Computed values

## CdSiAsF (space group No. 156)
MS2 results
near-Fermi-level density of states (DOS, window half-width ≈ 0.2 eV): 0.323 states/eV per atom

## lithium niobate (space group No. 12), -1.5% (010) biaxial strain
DFT (PBE) results
remark: doubtful
me*: 3.68 m_e

## Al2CS (space group No. 160), -1% [11-20] uniaxial strain
DFT-LDA results
lattice constant c: 17.90 Å
crystallographic density Dx: 2.730 g/cm3
mean NN distance: 2.015 Å
shortest C nearest-neighbour distance: 1.889 Å
maximum first-shell C–neighbour separation r_max: 2.000 Å
average transverse strain: 0.225 %

## wurtzite mercury selenide, lattice parameters set to CdSe values
WC results
theoretical bandgap energy: 0.00 eV
measured: unstrained HgSe (F-43m): band gap = 0.0 eV (zero-gap material)

## Bi4NO4Br (space group No. 12), -1.5% [010] uniaxial strain
DFT (PBEsol) results
strain energy Es: 1.652 meV/atom
σ (uniaxial, tension positive): -1.858 GPa

## PbZrBr6, sheet, -3% biaxial strain in its plane
r2SCAN meta-GGA results
electron affinity χ: 4.18 eV

## Ca2ZrTiO6 (space group No. 225)
DFT (PBEsol) results
crystallographic density Dx: 4.181 g/cm3
mean NN distance: 2.115 Å
unit-cell edge length a: 7.942 Å
mean bond length between the Ca site and its 12 nearest neighbours: 2.808 Å

## α-cesium tin iodide
SevenNet-0+D3(BJ) (machine-learned potential) results
average volume per atom: 46.7 Å^3/atom
measured: CsSnI3 (Pnma): volume = 43.59 Å³/atom (300 K, diffraction)

## Mg4CdO5 (space group No. 71), P = 4 GPa
DFT (PBEsol) results
theoretical lowest direct bandgap: 2.911 eV

## SrHg (space group Pm-3m), on the lattice of CaHg
PET-OMAD-S (machine-learned potential) results
aggregate compressional wave velocity VP: 3.252 km s⁻¹
aggregate shear-wave velocity VS: 1.703 km s⁻¹
ΘD (elastic): 192.2 K

## germanium dioxide (space group No. 181), lattice parameters set to TiO2 values
DFT (PBEsol) results
theoretical bandgap energy: 1.39 eV
measured: unstrained GeO2 (rutile, P42/mnm): optical gap = 5.35 eV (direct-allowed transition)

## SrCd2Ag (space group No. 123)
PBE+D4 results
remark: doubtful
near-Fermi-level density of states (DOS, window half-width ≈ 0.2 eV): 0.477 states/eV per atom

## alpha-quartz SiO2 (space group P3221)
PBEsol+D3(BJ) results
theoretical lowest direct bandgap: 6.119 eV
measured: SiO2 (P42/mnm): optical gap = 8.75 eV (single crystal, 290 K, optical absorption threshold)

## Sn2Ge3Se3Te2 (space group No. 160)
DFT (PBE) results
lowest Γ-point phonon frequency excluding acoustic modes (imaginary reported as negative): 26.43 cm-1

## MgNiFe4O8 (space group No. 216)
DFT (PBEsol) results
average volume per atom: 9.3 Å^3/atom

## IrO2 (space group P42/mnm)
DFT (PBEsol) results
near-Fermi-level density of states (DOS, window half-width ≈ 0.2 eV): 0.471 states/eV per atom

## Ni2MnGa (space group No. 139), -3% [100] uniaxial strain
MACE-MPA-0 (machine-learned potential) results
strain energy Es: 3.399 meV/atom
σ (uniaxial, tension positive): -3.003 GPa

## AlSiGeTaO8 (space group No. 119), +1% biaxial strain parallel to (001), zero out-of-plane strain
PET-OMat-S (machine-learned potential) results
strain energy Es: 3.215 meV/atom
direction-averaged in-plane stress σip (positive for tension): 4.842 GPa

## Y4Co3Ga16 (space group No. 123)
DFT (PBE) results
net spin moment: 0.00 μB per atom

## VCr3F12 (space group No. 139)
r2SCAN meta-GGA results
net spin moment: 0.31 μB per atom

## B2NP (space group Amm2)
rVV10 results
ΔEf: -0.26 eV per atom

## TlGaBi2 (space group No. 123), P = 1.5 GPa
LAK results
remark: doubtful
near-Fermi-level density of states (DOS, window half-width ≈ 0.2 eV): 0.434 states/eV per atom

## Ge3SiO8 (space group No. 12)
r2SCAN meta-GGA results
me*: 0.30 m_e

## half-Heusler MnPdSb (space group F-43m), spins alternating (001) planes
SCAN results
net spin moment: 0.00 μB per atom
measured: MnPdSb (C1b, F-43m): saturation moment per atom = 1.32 μB